Q: What does r2SCAN+D4 give for Ga2TeSe4 [C2/m]?
A: The atomic volume is 26.5 A^3/atom.

Task: estimate the r²SCAN result for V2W6Sn [Immm].
Answer: atomic volume 15.9 A^3/atom

Q: What does r²SCAN give for Pb8Sn2SeS5Te4 [Amm2]?
A: The atomic volume is 30.4 A^3/atom.

Task: estimate the HSE result for Ti2NbWCu2 [P4mm].
Answer: atomic volume 15.1 A^3/atom

Task: estimate the rev-vdW-DF2 result for SbSe [C2/m].
Answer: atomic volume 29.2 A^3/atom

As measured, ScRh3 (Pm-3m) has a volume of 14.93 Å³/atom (diffraction).
Task: estimate the r²SCAN result for ScRh3 [Pm-3m].
Answer: atomic volume 14.8 A^3/atom

When HfO2 (P21/c) is measured, the volume is 11.53 Å³/atom (diffraction).
Q: What does GGA-PBEsol give for HfO2 [Pmn21]?
A: The atomic volume is 10.9 A^3/atom.

Task: estimate the GGA-PBEsol result for TaRuAu [I4mm].
Answer: atomic volume 16.0 A^3/atom

Q: What does GGA-PBEsol give for InGaAsSb [P3m1]?
A: The atomic volume is 28.4 A^3/atom.

Task: estimate the MS0 result for LiLuS2 [I41/amd].
Answer: atomic volume 19.2 A^3/atom

Q: What does PET-OMat-S (machine-learned potential) give for Zr$_{2}$Nb$_{2}$Fe$_{4}$AsP$_{3}$ [Pm]?
A: The atomic volume is 13.7 A^3/atom.

Q: What does GGA-PBEsol give for Cu$_{2}$GaAlS$_{4}$ [Fmm2]?
A: The atomic volume is 18.2 A^3/atom.

Q: What does r²SCAN give for RhPdAu$_{7}$ [Imm2]?
A: The atomic volume is 16.8 A^3/atom.

Q: What does MACE-MPA-0 (machine-learned potential) give for Sr$_{3}$AlO [Pm-3m]?
A: The atomic volume is 27.7 A^3/atom.

Q: What does PET-OMat-S (machine-learned potential) give for PtPdCu2 [Fm-3m]?
A: The atomic volume is 13.7 A^3/atom.

Q: What does PET-OMat-S (machine-learned potential) give for ZrTi$_{5}$BSb$_{2}$ [Amm2]?
A: The atomic volume is 17.5 A^3/atom.

Q: What does r²SCAN give for WTa$_{6}$ [C2/m]?
A: The atomic volume is 17.7 A^3/atom.

Task: estimate the GGA-PBEsol result for ScGeO [P4/nmm].
Answer: atomic volume 15.3 A^3/atom

Task: estimate the PET-OMat-S (machine-learned potential) result for RhCuSe$_{4}$ [P2/m].
Answer: atomic volume 20.7 A^3/atom

Task: estimate the r2SCAN+rVV10 result for Sr$_{3}$Au$_{2}$In$_{7}$ [C2/m].
Answer: atomic volume 26.1 A^3/atom

Q: What does r²SCAN give for ZrTi$_{3}$Pd$_{4}$In$_{2}$Sb$_{2}$ [C2]?
A: The atomic volume is 20.1 A^3/atom.

Q: What does GGA-PBEsol give for CaBiSbO$_{4}$ [Cm]?
A: The atomic volume is 16.5 A^3/atom.

Task: estimate the rVV10 result for HfTa$_{2}$Te$_{6}$ [C2/m].
Answer: atomic volume 29.0 A^3/atom

Task: estimate the GGA-PBEsol result for Ru2Co4NiPtAl8 [I4/mmm].
Answer: atomic volume 12.3 A^3/atom